With PBE, we obtain for Nb<sub>2</sub>VCN<sub>2</sub> [#107] a total magnetic moment per atom of 0.15 Bohr magnetons per atom.
With SevenNet-0 (machine-learned potential), we obtain for NbNi [P-6m2] an elastic stiffness constant C<sub>11</sub> of 148.8 GPa, an elastic stiffness constant C<sub>12</sub> of 187.0 GPa, an elastic stiffness constant C<sub>13</sub> of 121.2 GPa, an elastic stiffness constant C<sub>33</sub> of 211.9 GPa and an elastic stiffness constant C<sub>44</sub> of 46.90 GPa.
With HSE06+D3(BJ), we obtain for a sheet of GaSe a computed E<sub>gap</sub> of 2.68 eV.
Calculations on Li<sub>2</sub>NaS<sub>3</sub> [#38] with PBEsol yield a formation energy per atom of -0.88 eV/atom.
Calculations on NiCdAg<sub>3</sub>Se<sub>4</sub> [#215] (spin-paired calculation) with RPBE yield an electronic DOS in a window of about ±0.4 eV centered on the Fermi energy of 0.858 states/eV per atom.
With r²SCAN, we obtain for Pb<sub>3</sub>Si<sub>5</sub> [#25] an electronic DOS in a window of about ±0.2 eV centered on the Fermi energy of 0.206 states/eV per atom.
With r2SCAN+D3(BJ)-ATM, we obtain for TaBaS<sub>3</sub> [#194] (remark: doubtful: it includes the strain energy of another functional's geometry) a formation energy per atom of -1.84 eV/atom.
With PET-OMAD-S (machine-learned potential), we obtain for Ti<sub>8</sub>C<sub>5</sub> [#166] (under uniaxial strain of +1.5% in the [0001] direction) an atomic volume of 12.2 Å³ per atom.
With PBE, we obtain for HgZn<sub>4</sub>S<sub>5</sub> [#119] an electron effective mass of 0.14 m₀.
Calculations on AgLi<sub>4</sub>Br<sub>5</sub> [#166] with PBE yield an atomic volume of 21.8 Å³ per atom.
With GFN1-xTB (tight binding), we obtain for LiC<sub>6</sub> [#191] (-1.5% (0001) biaxial strain) (remark: without LO-TO splitting) a highest Γ-point phonon frequency of 1506 cm-1. In experiments on unstrained LiC6 (P6/mmm), the highest zone-centre phonon is 1595 cm⁻¹ (Raman).
Calculations on Al<sub>2</sub>Cu [#139] (-1.2% (001) biaxial strain) with AM05 yield an electronic DOS in a window of about ±0.2 eV centered on the Fermi energy of 0.345 states/eV per atom and an average v<sub>F</sub> of 11.36 10⁵ m/s.
With vdW-DF-cx, we obtain for Cd<sub>2</sub>Mg<sub>3</sub>O<sub>5</sub> [#139] (+1.2% (100) biaxial strain) (remark: doubtful) a direction-averaged hole mass m<sub>h</sub> (harmonic mean) of 0.694 m₀.
Calculations on CoFeF4 [Cmmm] with LAK (remark: doubtful: it includes the strain energy of another functional's geometry) yield a formation energy per atom of -2.57 eV/atom.
Calculations on HfSSe [#156] with PBE+D3(BJ) yield an elastic stiffness constant C<sub>33</sub> of 44.76 GPa and an elastic stiffness constant C<sub>44</sub> of 12.99 GPa.
Calculations on Ag2AuSn [Fm-3m] with PBE yield an electronic DOS in a window of about ±0.2 eV centered on the Fermi energy of 0.277 states/eV per atom and an average v<sub>F</sub> of 11.10 10⁵ m/s.
With LDA, we obtain for CdLi<sub>3</sub> [#225] (remark: doubtful: the k-mesh, or the interpolation on it, may be too coarse) an electronic DOS in a window of about ±0.2 eV centered on the Fermi energy of 0.445 states/eV per atom and an average v<sub>F</sub> of 7.779 10⁵ m/s.
Calculations on Ti2Si3C5 [P3m1] (+0.5% uniaxial strain along [0001]) with PBEsol (remark: doubtful) yield a direction-averaged optical dielectric constant of 11.82 and a direction-averaged n(0) of 3.438.
Calculations on SnSi<sub>5</sub>Ge<sub>6</sub> [#8] with MACE-MPA-0 (machine-learned potential) yield a bulk modulus B of 69 GPa.
With PBEsol, we obtain for VTaS<sub>5</sub> [#10] an electronic DOS in a window of about ±0.4 eV centered on the Fermi energy of 0.479 states/eV per atom.
With r²SCAN, we obtain for a two-dimensional (2D) nanosheet of Ge<sub>2</sub>MoCrSe<sub>6</sub> (remark: not the ground state) a maximum spin magnetic moment on a single atom of 2.978 μB.
Calculations on Cu<sub>3</sub>Cl<sub>2</sub>Br [#71] with revPBE yield an electron effective mass of 0.24 m₀.
Calculations on B<sub>2</sub>NP [#156] with rev-vdW-DF2 yield a formation energy per atom of -0.01 eV/atom.
With rev-vdW-DF2, we obtain for SnZnO<sub>2</sub> [#187] a calculated density of 5.153 g/cc, a mean nearest-neighbour distance of 2.045 Å, a unit cell dimension a of 3.311 Å, a unit cell dimension c of 14.67 Å and an average O-site bond length (first coordination sphere) of 2.103 Å.
With revTPSS, we obtain for MoHf<sub>2</sub>N<sub>3</sub> [#71] (under 12 GPa) an electronic DOS in a window of about ±0.2 eV centered on the Fermi energy of 0.344 states/eV per atom.
With PBEsol, we obtain for BiTl<sub>2</sub>SbS<sub>4</sub> [#12] a minimum optical phonon frequency ω<sub>min</sub> at the Γ point (imaginary modes negative) of 39.16 cm-1.
With PBE+D3, we obtain for wurtzite CdS [P63mc] an atomic volume of 24.9 Å³ per atom. Measurements on it find a volume of 25.12 Å³/atom (diffraction).
Calculations on MoNb<sub>3</sub>N<sub>4</sub> [#25] (under uniaxial strain of +3% in the [010] direction) with PET-OMat-S (machine-learned potential) yield a strain energy of 16.44 meV atom⁻¹ and a σ (uniaxial, tension positive) of 15.97 GPa.
Calculations on Pb2HfZrO6 [P4/mmm] with PBEsol yield an atomic volume of 14.1 Å³ per atom.
Calculations on In<sub>2</sub>Cu<sub>2</sub>S<sub>3</sub>Se [#5] (at the lattice parameters of Cu<sub>2</sub>Ga<sub>2</sub>S<sub>3</sub>Se) with PBEsol (remark: doubtful: the gap is so narrow that the bands may be inverted) yield a direction-averaged hole mass m<sub>h</sub> (harmonic mean) of 0.188 m₀.
Calculations on AlB3N2P2 [P3m1] with PBE yield a direction-averaged hole mass m<sub>h</sub> (harmonic mean) of 0.388 m₀.
Calculations on SnSi<sub>11</sub> [#8] (-1.5% (001) biaxial strain) with PBEsol yield an atomic volume of 20.7 Å³ per atom.